Simulation summary

2H-WS2 (P63/mmc) was studied in r2SCAN+rVV10, where its hole effective mass (harmonic mean over directions) equals 0.639 m_e. Measurements on WS2 (single layer, P63/mmc) find a hole mass of 0.4 m_e (monolayer, film, 110 K, ARPES).

Within PBEsol, half-Heusler TaCoSn is found to have a hole effective mass (harmonic mean over directions) of 1.218 m_e, a G_VRH of 92.79 GPa, a Young's modulus (Voigt–Reuss–Hill average) of 237.9 GPa, a C11 of 333.0 GPa and a C12 of 106.6 GPa.